DFT results

| Formula | Space group | Case | Functional | Remark | Result | experimental value |
|---|---|---|---|---|---|---|
| BaPd2SbBi | Pmm2, No. 25 | biaxial ε_∥ = -1.2%, (001) plane | WC | - | density of states within about 0.2 eV of the Fermi energy 0.546 states/eV per atom | - |
| ordered GaP0.5Sb0.5 | R3m, No. 160 | biaxially strained by -3.6% in the (11-20) plane, cell otherwise fixed | PBE | - | theoretical bandgap 0.00 eV | - |
| HfSnSi2O8 | Cmmm, No. 65 | - | PET-MAD-S 1.6+D3(BJ) (machine-learned potential) | - | energy relative to the ordered Immm structure 0.641 meV per atom | - |
| ordered Ga0.25Sc0.75N | Pmm2, No. 25 | - | WC | - | theoretical bandgap 1.02 eV | - |
| RuCoAl2 | P4/mmm | - | LDA | - | density ρ 7.381 g cm⁻³; mean NN distance 2.486 angstrom; lattice parameter a 2.892 angstrom; unit-cell edge length c 5.754 angstrom; Co-site bond length averaged over the 14 nearest neighbours 2.649 angstrom | - |
| V2RuCoSi2 | Pmn21, No. 31 | [010]–[001] shear strain: +1.2% | PBE | - | density of states within about 0.4 eV of the Fermi energy 0.921 states/eV per atom; energy difference ΔE with respect to the unstrained lattice 0.582 meV per atom; σ_shear 1.212 GPa | - |
| CaPbSn2O6 | Pmm2, No. 25 | - | PBEsol | - | electron effective mass m* 0.26 m_0 | - |
| LaNbS4 | Cm, No. 8 | 1.5 GPa | PBE+D3(BJ) | - | maximum first-shell bond length around niobium 2.487 angstrom; volumetric change -6.382 % | - |
| RbKHgO2 | I4mm, No. 107 | uniaxial strain ε = -2.4% along [001] | PBE | - | theoretical smallest direct gap 2.124 eV | - |
| VBrCl | Cm, No. 8 | +1% strain along the [100] axis, no transverse cell relaxation | PBE+D3(BJ) | - | largest local magnetic moment (spin contribution) 2.338 Bohr magnetons; energy difference ΔE with respect to the unstrained lattice 0.405 meV per atom; uniaxial stress σ (positive in tension) 0.577 GPa | - |
| CaF2-type cobalt disilicide | - | 5 GPa | r2SCAN | - | lowest zone-center optical phonon frequency (negative if imaginary) 356.4 cm^-1 | - |
| YAgS2O8 | Amm2, No. 38 | - | LDA | - | mean atomic volume 12.0 Å³ per atom | - |
| tantalum pentoxide (Ta2O5) | Cmmm, No. 65 | biaxial ε_∥ = -2%, (100) plane | PBEsol | doubtful | electron effective mass m* 0.39 m_0 | - |
| InAl4Sb5 | R3m | at 1 GPa | PBE0 | - | theoretical bandgap 2.17 eV | - |
| ordered GaAs0.4Sb0.6 | R3m, No. 160 | - | PET-OMAD-S (machine-learned potential) | - | mean atomic volume 26.2 Å³ per atom | - |
| Zn2SSe | P3m1 | P3m1 order with 38% unlike pairs | PET-OMat-S (machine-learned potential) | - | energy relative to the ordered P63mc structure -0.042 meV per atom | - |
| ordered Sn0.5Ge0.25Si0.25 | R3m, No. 160 | - | PBEsol | - | mean atomic volume 27.7 Å³ per atom | - |
| lanthanum lutetium oxide (LaLuO3) | P3m1, No. 156 | - | LDA | - | theoretical smallest direct gap 3.615 eV | LaLuO3 (Pnma): optical gap 5.6 eV (at an unstated temperature, on a single crystal) |
| InGaAsSb | Pmn21 | - | SevenNet-0 (machine-learned potential) | - | mean atomic volume 29.5 Å³ per atom | - |
| yttrium oxytelluride (Y2O2Te) | I4/mmm, No. 139 | biaxial ε_∥ = +2%, (001) plane | GW (G0W0@PBE) | - | theoretical smallest direct gap 3.224 eV | - |
| HfVPtTe6 | P3m1, No. 156 | biaxial ε_∥ = +1.5%, (0001) plane | PBE+D3(BJ) | - | magnetic moment 0.17 Bohr magnetons per atom | - |
| V2WNb2C5 | R-3m | -1% biaxial strain in the (0001) plane | PBEsol | - | mean atomic volume 9.9 Å³ per atom | - |
| TiNbN2 | P4/mmm, No. 123 | - | LDA | - | density of states within about 0.2 eV of the Fermi energy 0.423 states/eV per atom; Fermi velocity averaged over the Fermi surface 8.507 10⁵ m/s | - |
| aluminum antimonide (AlSb) | - | atomically thin sheet | PET-MAD-S 1.6 (machine-learned potential) | - | lowest zone-center optical phonon frequency (negative if imaginary) 43.50 cm^-1 | - |